compound	space group	case	method	remark	result	observed
Co₄GeSi	Pmn2₁, orthorhombic	-	SevenNet-0 (machine-learned potential)	-	heat of formation -0.32 eV per atom	-
Pb₃SnTi₂O₉	Pmm2, orthorhombic	-	SCAN	-	CBM effective mass 0.62 m_0	-
Al₂NP	P3m1, trigonal	-	r2SCAN meta-GGA	-	heat of formation -0.84 eV per atom	-
alpha-tungsten disilicide	-	biaxially strained by -1.2% in the (001) plane	WC	without LO-TO splitting	highest-frequency Γ mode without LO–TO splitting 448 cm^-1	WSi2 (I4/mmm): highest zone-centre phonon = 450 cm⁻¹ (film, Raman scattering)
SbSc₃O₆	R3, rhombohedral	-	DFT (PBEsol)	-	mh* (harmonic average over directions) 3.237 m_0	-
BaCaTi₂O₆	P4/mmm, tetragonal	at p = 8 GPa	GLLB-SC	doubtful	mh* (harmonic average over directions) 1.379 m_0	-
In₂PSb	R3m, rhombohedral	at p = 8 GPa	DFT (PBEsol)	-	N(E) within ~0.2 eV of EF 0.036 states/eV per atom	-
Cd₂SbCl	R3m, rhombohedral	-	DFT (PBEsol)	-	ρ 4.907 g cm⁻³; mean nearest-neighbour distance 2.745 angstrom; cell length a 4.670 angstrom; c 20.53 angstrom; average nearest-neighbor distance at the 4-coordinate Sb site 2.716 angstrom	-
NbTiGe2	Pmmm	-	r²SCAN+rVV10	doubtful: it includes the strain energy of another functional's geometry	heat of formation -0.38 eV per atom	-
CeAlGe	I4₁md, tetragonal	uniaxial ε_[100] = +3%, ε⊥ = 0	DFT (PBEsol)	-	N(E) within ~0.2 eV of EF 2.287 states/eV per atom; electron spin polarization in an energy window around EF 79.37 %; largest on-site spin moment 0.721 μ_B; ΔE vs. the undeformed cell 6.733 meV/atom; applied uniaxial stress (σ > 0 for tension) 3.247 GPa	-
lithium hexafluorostannate (Li₂SnF₆)	P-31m, trigonal	under uniaxial strain of +1% in the [11-20] direction	DFT (PBE)	-	average Poisson strain -0.237 %	-
Y₄AlN₅	R-3m, rhombohedral	-	optB88-vdW	-	CBM effective mass 0.23 m_0	-
YSc₆GaN₈	Pm, monoclinic	-	DFT-LDA	doubtful: the gap is so narrow that the bands may be crossed or inverted	theoretical band-gap energy 0.05 eV	-
BaTiO₂S	Pm, monoclinic	under uniaxial strain of -1.6% in the [010] direction	DFT (PBEsol)	doubtful	CBM effective mass 1.05 m_0	-
Hf₃Se₅S	-	freestanding sheet, +2.4% in-plane biaxial strain	SevenNet-l3i5+D3(BJ) (machine-learned potential)	-	ΔE vs. the undeformed cell 10.85 meV/atom; avg. in-plane σ2D (tension > 0) 1.736 N/m	-
HfZr₂N₃	I4/mmm, tetragonal	biaxially strained by -1% in the (100) plane	PET-MAD-S 1.6 (machine-learned potential)	-	ΔE vs. the undeformed cell 3.120 meV/atom; mean in-plane stress (negative in compression) -4.234 GPa	-
In₃PAsSb	Imm2, orthorhombic	biaxially strained by -0.75% in the (100) plane	AM05	-	atomic volume 29.6 Å³ per atom	-
Li2CdSiSe4	I-4	-	DFT-LDA	-	CBM effective mass 0.23 m_0	-
ScFe₆Ga₆	Immm, orthorhombic	-	DFT (PBE)	-	magnetic moment 0.83 Bohr magnetons per atom	-
modderite (cobalt arsenide)	-	-	PET-OMat-S (machine-learned potential)	-	heat of formation -0.29 eV per atom	formation enthalpy = -40.6 kJ/mol (298.15 K)
Sn₃SiGe₄	P3m1, trigonal	-	DFT (PBE)	doubtful: it includes the strain energy of another functional's geometry	heat of formation 0.08 eV per atom	-
Ca₂RuNbO₆	I4/m, tetragonal	-	DFT (PBE)	-	ρ 5.075 g cm⁻³; mean nearest-neighbour distance 2.086 angstrom; cell length a 5.510 angstrom; c 7.979 angstrom; average nearest-neighbor distance at the 12-coordinate Ca site 2.792 angstrom	-
GeSiO₄	Cmmm, orthorhombic	biaxially strained by +1% in the (001) plane	DFT (PBEsol)	-	εs 13.0	-
ScYAl₂O₆	P-3m1, trigonal	at p = 2.5 GPa	DFT-LDA	-	atomic volume 10.5 Å³ per atom	-
Cr₃P₂O₈	P2₁/c, monoclinic	-	r2SCAN meta-GGA	-	theoretical k-mesh bandgap (can be wider than the actual bandgap, values under 0.1 eV given as 0) 0.99 eV	-
Ge₂ZrHfO₆	Pmm2, orthorhombic	-	r2SCAN meta-GGA	-	atomic volume 13.9 Å³ per atom	-
Sc3InN4	Pm-3m	at 15 GPa	HSE06 hybrid DFT	-	theoretical band-gap energy 1.13 eV	-
WMoSe₂Te₂	P3m1, trigonal	-	DFT-LDA	doubtful: it includes the strain energy of another functional's geometry	heat of formation -0.37 eV per atom	-
β-GaSe	P63/mmc	-	PET-OMAD-S+D3(BJ) (machine-learned potential)	-	atomic volume 22.9 Å³ per atom	volume = 24.13 Å³/atom (diffraction)
corundum-type In2O3	R-3c	-	HSE06@PBE	-	theoretical min. direct gap 2.641 eV	In2O3 (bixbyite, Ia-3): band gap = 2.9 eV (direct)
Ba₂LaNbO₆	C2/m, monoclinic	biaxially strained by +1% in the (100) plane	DFT (PBE)	-	maximum distance from Ba to its first-shell neighbors 2.873 angstrom; strain perpendicular to the (100) plane -0.674 %	-
CrPt₂CoO₄	C2/m, monoclinic	+1.5% equibiaxial strain in (001), other strain components zero	DFT (PBEsol)	-	mean in-plane stress (negative in compression) 9.074 GPa	-